LaYRu₂Co₂B₄ (C222) (-0.75% [100] uniaxial strain) was studied in GGA-PBEsol (remark: without LO-TO splitting), where its highest zone-center phonon equals 725 cm⁻¹.
Within HSE06 hybrid DFT, HfZr₂N (Immm) is found to have a calculated band gap of 0.00 eV.
Within N12, GaAl₃P₂As₂ (R3m) is found to have a lowest optical phonon at the zone centre (negative if imaginary) of 66.81 cm⁻¹.
Within r²SCAN+D3(BJ), V₂SnWS₈ (Pmm2) (remark: without LO-TO splitting) is found to have a highest zone-center phonon of 405 cm⁻¹.
Heusler MnPd₂Ge (Fm3̄m) was studied in optB86b-vdW, where its density of states within about 0.2 eV of the Fermi level equals 0.527 states/eV per atom, its mean Fermi velocity equals 5.399 10⁵ m/s, its spin polarisation near the Fermi level equals -9.34 % and its largest spin moment on one atom equals 3.775 μB.
Within LC-ωPBE, CsNa₂CuO₂ (I4/mmm) is found to have a calculated band gap of 8.58 eV.
Within B1WC, cubic CaSiO₃ perovskite (Pm3̄m) ((110) in-plane biaxial strain of +4.5%, no out-of-plane cell relaxation) is found to have a calculated band gap of 4.28 eV.
BaCu₂S₂ (I4₁/amd) (-1% (001) biaxial strain) was studied in GGA-PBEsol, where its mean electronic relative permittivity equals 6.327 and its long-wavelength refractive index (mean over directions) equals 2.515.
Ta₃Ru (Fm3̄m) was studied in OFR2, where its density of states within about 0.2 eV of the Fermi level equals 0.613 states/eV per atom and its mean Fermi velocity equals 5.054 10⁵ m/s.
rock-salt InTe ((111) in-plane biaxial strain of +2.4%, no out-of-plane cell relaxation) was studied in MACE-MPA-0 (machine-learned potential), where its energy relative to the unstrained cell equals 8.385 meV/atom and its mean in-plane stress, positive in tension equals 1.727 GPa.
Within DFT-LDA, B1 LiCl is found to have an elastic constant C44 of 28.33 GPa, a Poisson's ratio (Hill average) of 0.224, a longitudinal speed of sound in a polycrystal of 5.827 km/s, a transverse speed of sound in a polycrystal of 3.476 km/s and an elastic Debye temperature of 461.3 K. Experiment gives it a C44 of 24.89 GPa (NaCl type, single crystal, 299 K, adiabatic), a Poisson's ratio of 0.245 (298 K), a longitudinal speed of sound of 5.256 km/s (rock salt, 295 K, Hill average of single-crystal constants, ultrasonic pulse), a transverse speed of sound of 3.046 km/s (rock salt, 295 K, Hill average of measured single-crystal constants, ultrasonic pulse) and a Debye temperature of 422 K.
Within GGA-PBEsol, Mg3HgSe4 (R-3m) is found to have a lowest optical phonon at the zone centre (negative if imaginary) of -27.81 cm⁻¹.